Computed values

Formula & Space group & Case & Method & Remark & Result & experiment \\
\hline
orthorhombic In$_{3}$AlP$_{3}$Sb & Pmm2 & - & PBEsol & - & V/N 26.1 Å³/atom & - \\
trigonal BaTiAs$_{2}$O$_{8}$ & P$\bar{3}$m1 & - & DD-r2SCANH & - & calculated lowest direct bandgap 5.697 eV & - \\
monoclinic LaSc$_{3}$Se$_{4}$O$_{4}$ & C2 & - & PBEsol & - & Debye temperature Θ$_{D}$ from the average sound velocity 334.0 K & - \\
rhombohedral Ga$_{2}$TeSe & R3m & - & GW (G0W0@r2SCAN) & - & calculated electronic band gap 1.45 eV & GaTe0.5Se0.5 (alloy, monoclinic, C2/m): band gap 1.8 eV (nanostructure, photoluminescence) \\
orthorhombic Sn$_{6}$TeSe$_{3}$ & Amm2 & - & SCAN & doubtful: it includes the strain energy of another functional's geometry & heat of formation -0.04 eV per atom & - \\
triclinic MnCr$_{2}$Se$_{4}$ & P$\bar{1}$ & - & HSE06 & doubtful & heat of formation -0.92 eV per atom & - \\
orthorhombic Ba$_{2}$GeSe$_{4}$ & Ama2 & biaxially strained by -0.8% in the (001) plane & r2SCAN & without LO-TO splitting & ω$_{max}$(Γ) 279 1/cm & - \\
orthorhombic BaSrMg$_{2}$SiGe & Imm2 & - & r2SCAN & - & heat of formation -0.55 eV per atom & - \\
KCuTe & P63/mmc & - & PBEsol & - & heat of formation -0.56 eV per atom & - \\
fct FePt & - & - & LDA & - & wavenumber of the lowest-lying optical phonon at the Brillouin zone centre (negative if imaginary) 170.1 1/cm & - \\
cubic SnTe & - & biaxially strained by -1% in the (111) plane & LDA & - & V/N 30.2 Å³/atom & unstrained SnTe (Fm-3m): volume 31.11 Å³/atom (diffraction) \\
tetragonal AlP & P4$_{2}$/mnm & - & HSE06 & - & calculated electronic band gap 2.52 eV & AlP (F-43m): band gap 2.42 eV (298 K) \\